First-principles data

Crystal	Space group	Case	Functional	Remark	Volume per atom [Å^3/atom]	observed
Br3 Mo1	C2/m	-	r2SCAN+rVV10	-	27.9	Br3 Mo1 (Pmmn): volume = 28.70 Å³/atom (298 K, diffraction)
Fe4SbAs	Imma	-	N12	doubtful: it relaxed to a cell whose proportions differ from the given one's by over 8%	13.0	-
Co2 Ga1 Li1 Se4	I-42m	-	r2SCAN meta-GGA	-	22.2	-
Ba4SbCl5	Immm	-	r2SCAN meta-GGA	-	38.3	-
Ag1 Au1 Zr1	I4mm	-	r2SCAN meta-GGA	-	18.8	-
Ba4 Cd2 P1 Sb3	Cm	-	r2SCAN+rVV10	-	35.8	-
TaVCu6Zn4	I4/mmm	-	SG4	-	12.7	-
Ag2ZnSiSe2S2	C2	-	optB86b-vdW	-	22.3	-
Al1 B1 N2	P-4m2	-	PET-OMAD-S (machine-learned potential)	-	8.0	-
Ag1 Au1 In1 Pd1	I-4m2	biaxially strained by -2.4% in the (100) plane	r2SCAN meta-GGA	-	17.2	-
In4Sn	C2/m	-0.75% biaxial strain in the (001) plane	r2SCAN meta-GGA	-	26.2	-
Ga2 Mg1 Se4	Fd-3m	-	MACE-MPA-0 (machine-learned potential)	-	23.3	-
NbH	Cccm	-	r2SCAN+rVV10	-	10.5	-
Pb2 S1 Se1	I4$_{1}$/amd	-	r2SCAN+rVV10	-	27.6	-
Mg2 Pb2 Se3 Te1	Cm	-	DFT (PBEsol)	-	25.9	-
Cd3S2Te	P3m1	-	PBEsol+D3(BJ)	-	27.0	-